{"formula": "tetragonal BaVNiP2", "sg": "No. 119", "xc": "MACE-MPA-0 (machine-learned potential)", "energy of formation [eV per atom]": -0.88}
{"formula": "TiO2-II", "sg": "Pbcn", "case": "Sn substituting for Ti, 1 in 8", "xc": "r2SCAN+SOC", "calculated widest gap near the Fermi level [eV]": 2.980, "calculated gap between filled and empty levels [eV]": 2.980, "measured": "TiO2 (Pbcn): band gap = 3.18 eV (powder, nanostructure, valence-loss EELS and UV-VIS diffuse reflectance)"}
{"formula": "monoclinic Ba3NF3", "sg": "No. 11", "case": "(010) slab, 8.0 Å thick layer", "xc": "LDA", "remark": "doubtful: it includes the strain energy of another functional's geometry", "surface energy [J/m²]": 0.78}
{"formula": "monoclinic Ba3CuIn", "sg": "No. 12", "xc": "HSE", "remark": "doubtful: it includes the strain energy of another functional's geometry", "energy of formation [eV per atom]": -0.17}
{"formula": "ZrS (zirconium monosulfide)", "case": "(100)-cut slab, approximately 9 Å thick", "xc": "r²SCAN", "density of states within about 0.2 eV of the Fermi level [states/eV per atom]": 0.520}
{"formula": "orthorhombic ordered CoTeCl0.5Br0.5", "sg": "No. 25", "case": "neutral Te antisite on the Co site (next to 2 Br and 4 Te), supercell of 24 atoms", "xc": "PBEsol+DMFT", "largest lasting moment of a d shell in the paramagnet [μB]": 0.261, "largest instantaneous moment of a d shell [μB]": 1.370}
{"formula": "tetragonal BaCrO4 (barium chromate(VI))", "sg": "No. 141", "case": "(100) slab, 3.9 Å thick layer", "xc": "PET-OMat-S (machine-learned potential)", "surface energy [J/m²]": 0.21}
{"formula": "tetragonal ordered Hf0.5Ti1.5Cu", "sg": "No. 99", "case": "(110) slab, 6.3 Å thick layer", "xc": "r2SCAN+SOC", "remark": "doubtful: it includes the strain energy of another functional's geometry", "surface energy [J/m²]": 2.14}
{"formula": "C15 YbRh2", "case": "neutral Yb vacancy defect, supercell of 24 atoms", "xc": "GGA-PBEsol", "spin polarisation near the Fermi level [%]": -31.72, "largest spin moment on one atom [μB]": 0.321}
{"formula": "monoclinic Li3TaO4 (trilithium tantalate)", "sg": "No. 13", "case": "neutral Li vacancy defect (site 6 of 6), supercell of 48 atoms", "xc": "r²SCAN", "mean outward shift of the defect site's first shell of neighbours [Å]": 0.072, "largest shift of a host atom [Å]": 0.106}
{"formula": "orthorhombic LaAuIn", "sg": "No. 62", "case": "(010) slab, 9.6 Å thick layer", "xc": "GGA-PBEsol", "density of states within about 0.2 eV of the Fermi level [states/eV per atom]": 0.581}
{"formula": "cubic MgZrIrAl", "sg": "No. 216", "case": "substitutional Ta impurity at the Zr site, on 1 of 8 sublattice sites", "xc": "GGA-PBEsol", "remark": "doubtful: the moment doesn't fit the electron count, so bands are partly filled on this k-mesh", "net spin moment of the cell [μB]": 0.625, "largest spin moment on one atom [μB]": 0.041}
{"formula": "CdZn4Te5", "sg": "Cm", "case": "(010) surface, 4.3 Å film", "xc": "r²SCAN", "surface energy [J/m²]": 0.25}
{"formula": "PdNi", "case": "(11-20)-cut slab, ≈8 Å thick, Pd → Ru substitution at the outermost Pd sites", "xc": "r²SCAN", "calculated band gap [eV]": 0.00}
{"formula": "NaLi5O6", "sg": "R32", "xc": "GGA-PBEsol", "volume [Å³ per atom]": 9.2}
{"formula": "trigonal TlMnVCl6", "sg": "No. 149", "case": "neutral Cl vacancy defect, supercell size: 27 atoms, reference: pure elements", "xc": "r²SCAN", "remark": "doubtful: the reference from which the result counts may be unsound", "defect formation energy [eV]": 1.69}